DFT results

We ran PBEsol on As2Li3Y in P-3m1 and found that its stiffness matrix element C44 is 50.26 GPa, its Voigt-Reuss-Hill Poisson ratio ν_VRH is 0.171, its speed of sound (longitudinal, polycrystalline) is 5.400 km s⁻¹, its isotropic aggregate VS is 3.403 km s⁻¹ and its elastic Debye temperature θD is 434.0 K.
When WMo2S5Se in P3m1 is calculated with r²SCAN+D3(BJ), the a is 3.191 angstrom, the c-axis lattice parameter is 18.66 angstrom, the density ρ is 6.208 g/cm^3 and the average nearest-neighbor distance is 2.416 angstrom.
In experiments on unstrained Pd (Fm-3m), the volume is 14.71 Å³/atom (diffraction). When dhcp palladium in P6_3/mmc (-1.6% [11-20] uniaxial strain) is calculated with HSE12s, the atomic volume is 15.1 Å³ per atom.
When double perovskite barium indium tantalate is calculated with r²SCAN+D3(BJ)-ATM, the lowest ω_opt(Γ) (< 0 if imaginary) is 67.36 cm-1, the ε∞ (isotropic average) is 4.344, the n_avg (long-wavelength limit, mean over directions) is 2.084 and the optical birefringence (extraordinary minus ordinary) is 0.000.
Experimentally, CaCuO2 (infinite-layer, P4/mmm) has a highest zone-centre phonon of 573 cm⁻¹ (film, 300 K, infrared reflectivity). When infinite-layer CaCuO2 (+2% (100) biaxial strain) is calculated with PBEsol (remark: without LO-TO splitting), the highest-frequency Γ mode without LO–TO splitting is 637 cm-1.
When Ag4CaSb2 in R-3m is calculated with HSE06, the lowest ω_opt(Γ) (< 0 if imaginary) is 46.23 cm-1.
When AgAl2NiRu in I4mm (+2.25% (001) biaxial strain) is calculated with r2SCAN, the bulk resistivity at room temperature is 12.0 μΩ cm.
When rhombohedral bismuth ferrite (-1.5% axial strain along [0001] at fixed cross-section) is calculated with PBEsol, the lowest ω_opt(Γ) (< 0 if imaginary) is 92.93 cm-1.
Experiment gives LiInTe2 (tetragonal, I-42d) at ambient pressure a band gap of 1.5 eV (direct). We ran HSE06 on lithium indium telluride in P-3m1 (at a pressure of 4 GPa) and found that its calculated Eg^dir is 1.617 eV.
In experiments on unstrained SrO (Fm-3m), the highest zone-centre phonon is 224 cm⁻¹. We ran PET-OMAD-S (machine-learned potential) on rock-salt strontium oxide (strained +1.2% in shear between [001] and [110]) (remark: without LO-TO splitting) and found that its highest-frequency Γ mode without LO–TO splitting is 198 cm-1.
When Ti4Pt4Sn3Si in Pmm2 is calculated with LC-ωPBE, the calculated E_gap is 5.49 eV.
We ran PBEsol+U on BrF5MnRb2 in I4mm and found that its me* is 1.28 m₀.
We ran PBEsol on Ca2CoPt3 in R-3m (remark: not the ground state) and found that its stiffness matrix element C13 is 77.52 GPa, its stiffness matrix element C33 is 230.4 GPa, its stiffness matrix element C44 is 45.95 GPa, its maximum site-projected spin moment is 1.353 μB, its Voigt-Reuss-Hill Poisson ratio ν_VRH is 0.293 and its speed of sound (longitudinal, polycrystalline) is 4.282 km s⁻¹.
When HfPt10Ta in C2/m ((001) plane strained biaxially by -3%, remaining dimensions unchanged) is calculated with HSE06, the DOS within ~0.4 eV of EF is 0.528 states/eV per atom, the strain energy Es is 53.23 meV/atom and the average in-plane stress (tensile positive) is -19.88 GPa.
When Al2AsGaIn2Sb4 in Imm2 is calculated with r2SCAN, the formation enthalpy is -0.26 eV atom⁻¹.
When Ge3Sn in R3m (+1.5% (0001) biaxial strain) is calculated with PBEsol, the DOS within ~0.2 eV of EF is 0.077 states/eV per atom, the strain energy Es is 4.409 meV/atom and the average in-plane stress (tensile positive) is 1.865 GPa.
In experiments on Al2Se3 (wurtzite, P63mc), the band gap is 3.1 eV (298 K). When aluminum selenide in Cm is calculated with r²SCAN0, the calculated E_gap is 3.07 eV.
When B2Cu2SSe3 in C2 is calculated with WC (remark: doubtful: it includes the strain energy of another functional's geometry), the formation enthalpy is -0.19 eV atom⁻¹.
We ran PBEsol on Al3SiTa2 in Fmmm (remark: without LO-TO splitting) and found that its highest-frequency Γ mode without LO–TO splitting is 425 cm-1.
When Al2BAs2Sb in Imm2 (on the lattice of Ga2BAs2Sb) is calculated with HISS+SOC, the calculated E_gap is 1.63 eV.
When Al4As2PSb in I-4 is calculated with r2SCAN, the formation enthalpy is -0.53 eV atom⁻¹.
When Be4ZnSe5 in I-4m2 is calculated with r2SCAN, the total (electronic + ionic) dielectric constant is 8.0.
When Al2As6BGaIn2 in Cm is calculated with r2SCAN, the me* is 0.09 m₀.
We ran WC on Ge2O6Ti in P-31m and found that its formation enthalpy is -2.12 eV atom⁻¹.